C26H34N4 (space group P-1) (at 2 GPa) was studied in rVV10, where its calculated minimum vertical band gap equals 1.442 eV. YLaK₂O₄ (space group P2/m, no. 10) was studied in revTPSS, where its calculated minimum vertical band gap equals 3.747 eV. HfZrSn2O8 (space group Pm) was studied in r2SCAN, where its calculated minimum vertical band gap equals 3.625 eV. ordered Ga₀.₅Al₀.₅Te₀.₃₇₅Se₀.₁₂₅S₀.₅ (space group P3m1, no. 156) (-4.5% [11-20] uniaxial strain) was studied in PBEsol0, where its calculated minimum vertical band gap equals 1.717 eV. NbTaO₅ (space group Cm, no. 8) (+1.5% [001]/[010] shear strain) was studied in HSE06, where its calculated minimum vertical band gap equals 4.541 eV, its strain energy equals 0.288 meV atom⁻¹ and its shearing stress equals 0.340 GPa. ordered Cd₀.₄Hg₀.₆S (space group R3m, no. 160) (+1.2% [1-100] uniaxial strain) was studied in HSE06, where its calculated minimum vertical band gap equals 0.914 eV, its strain energy equals 0.585 meV atom⁻¹ and its uniaxial tensile stress (negative in compression) equals 0.642 GPa. Within PBEsol, Yb₂CN₂O₂ (space group P-3m1, no. 164) (remark: 4f levels left out) is found to have a calculated minimum vertical band gap of 3.952 eV. ordered CuIn₀.₅Al₀.₅SSe (space group P1, no. 1) (under 4.5 GPa pressure) was studied in SCAN0, where its calculated minimum vertical band gap equals 2.858 eV. ordered Mg₀.₅Zn₀.₅MoN₂ (space group P-3m1, no. 164) was studied in HSE06, where its calculated minimum vertical band gap equals 2.604 eV. Within rev-vdW-DF2, C₁₂H₁₄N₄O₆Zn (space group P-1, no. 2) is found to have a calculated minimum vertical band gap of 2.439 eV. SnNa₂S₂Te (space group Imm2, no. 44) (fixed Ag₂SnS₂Te cell) was studied in PBEsol+D3(BJ)-ATM, where its calculated minimum vertical band gap equals 1.440 eV. TiCaO₃ (space group Amm2, no. 38) was studied in PBEsol, where its calculated minimum vertical band gap equals 2.860 eV. In the lab, TiCaO3 (orthorhombic perovskite, Pnma) shows a smallest direct gap of 3.5 eV (Gamma-Gamma, approximate). BaGe₃Te₄ (space group Pm, no. 6) was studied in PBEsol, where its calculated minimum vertical band gap equals 0.633 eV. Within evGW0@r2SCAN, C₁₂H₂₄N₂S₂ (space group P-1, no. 2) (under 1.5 GPa pressure) is found to have a calculated minimum vertical band gap of 4.650 eV. Within LDA (VWN), hexagonal BN (uniaxial strain ∥ [1-100]: +1.5%, transverse dimensions constant) is found to have a calculated minimum vertical band gap of 3.337 eV. Experiment gives BN (hexagonal (layered), P63/mmc) a smallest direct gap of 6.42 eV (film, 300 K, photocurrent excitation spectroscopy). OsO₄ (space group I-42m, no. 121) (under 2 GPa pressure) was studied in HSE06+D3, where its calculated minimum vertical band gap equals 4.665 eV and its hole effective mass (harmonic mean over directions) equals 3.851 m_e. Within TASK, C₁₀H₄Cl₄N₂O₂ (space group C2/c, no. 15) is found to have a calculated minimum vertical band gap of 3.326 eV. Within HSE12s, TiPtS2Se2 (space group Pm) is found to have a calculated minimum vertical band gap of 0.982 eV. Within PBEsol+D3, orthorhombic AgCNS (space group Pnnm, no. 58) (biaxially strained by +3% in the (001) plane) is found to have a calculated minimum vertical band gap of 2.403 eV. LuSc₃La₂O₉ (space group P3m1, no. 156) was studied in HSE06, where its calculated minimum vertical band gap equals 4.984 eV. Ga2S2Te (space group I41md) (+1% uniaxial strain along [100], other dimensions held) was studied in DSH, where its calculated minimum vertical band gap equals 3.566 eV. ordered Ge₀.₈Sn₀.₂Se₀.₄Te₀.₆ (space group R-3m, no. 166) was studied in r2SCAN, where its calculated minimum vertical band gap equals 0.264 eV. CaIrO3-type Ga₂O₃ (space group Cmcm, no. 63) was studied in PBEsol, where its calculated minimum vertical band gap equals 1.488 eV. When Ga2O3 (β, C2/m) is measured, the smallest direct gap is 4.9 eV (ARPES). Within DD-PBE0, CF₄ (space group Fdd2, no. 43) is found to have a calculated minimum vertical band gap of 16.96 eV. LiTaF6 (space group P42/mcm) was studied in r2SCAN0+SOC, where its calculated minimum vertical band gap equals 9.265 eV. URb₂O₄ (space group Cmmm, no. 65) was studied in r2SCAN50, where its calculated minimum vertical band gap equals 7.751 eV. Within CAM-B3LYP, HgZn₂Se₂Te (space group Cm, no. 8) is found to have a calculated minimum vertical band gap of 3.600 eV. ordered Hf₁.₅Zr₀.₅N₂O (space group Amm2, no. 38) was studied in N12-SX, where its calculated minimum vertical band gap equals 3.368 eV. Within HSE06, Al5P2As3 (space group I-4m2) (at 2 GPa) is found to have a calculated minimum vertical band gap of 2.234 eV and an optical transition energy (median) of 5.641 eV. Within PBEsol+D3(BJ), C₁₀H₄N₄S₄ (space group P2₁/c, no. 14) (under 6 GPa pressure) is found to have a calculated minimum vertical band gap of 1.391 eV. In experiments on C10H4N4S4 (P21/c) at ambient pressure, the optical gap is 2.61 eV (powder, diffuse reflectance). Within TPSSh, BaPbTe2 (space group P4/mmm) is found to have a calculated minimum vertical band gap of 1.765 eV. Within HSE06, GaAgS₂ (space group P3m1, no. 156) (-3% [11-20] uniaxial strain) is found to have a calculated minimum vertical band gap of 1.703 eV, a hole effective mass (harmonic mean over directions) of 0.679 m_e, a strain energy of -4.866 meV atom⁻¹ and a uniaxial tensile stress (negative in compression) of -0.274 GPa. Experiment gives unstrained GaAgS2 (I-42d) a band gap of 2.58 eV.